Calculated properties

Crystal & Symmetry & Case & Theory & Volume [Å³ per atom] & expt. \\
\hline
tetragonal K2ZrWO6 & P4/mmm & at 6 GPa & DFT-PBEsol & 12.8 & - \\
K5Sr2P3 & Fmmm & - & DFT-PBE & 34.3 & - \\
4H-SiC & - & +1.2% biaxial strain in the (0001) plane & Tersoff (force field) & 10.3 & unstrained SiC (R3m): volume = 10.35 Å³/atom (diffraction) \\
Pb3SnSe4 & P4/mmm & - & PET-OMAD-S (machine-learned potential) & 27.9 & - \\
tetragonal LuYSn6 & P4/mmm & - & DFT-PBE & 26.1 & - \\
L12 Pd3Sn & - & - & DFT-PBE & 16.8 & volume = 15.61 Å³/atom (diffraction) \\
Hf2TiNb3N6 & P3m1 & +1.5% uniaxial strain along [11-20] & PET-OMAD-S (machine-learned potential) & 10.7 & - \\
hexagonal YAl3C3 & P6_3/mmc & - & DFT-r2SCAN & 12.5 & - \\
WSnS4 & P3m1 & - & DFT (LDA) & 19.1 & - \\
cubic CsPbF3 & Pm-3m & -1.5% biaxial strain in the (001) plane & DFT (LDA) & 20.7 & unstrained CsPbF3 (Pm-3m): volume = 21.77 Å³/atom (diffraction) \\
rhombohedral Ca2NI & R-3m & -1% uniaxial strain along [11-20] & PBEsol+D3(BJ) & 21.1 & - \\
Nb2WMoSe8 & Imm2 & -1.5% biaxial strain in the (010) plane & PBE+D3(BJ) & 20.0 & - \\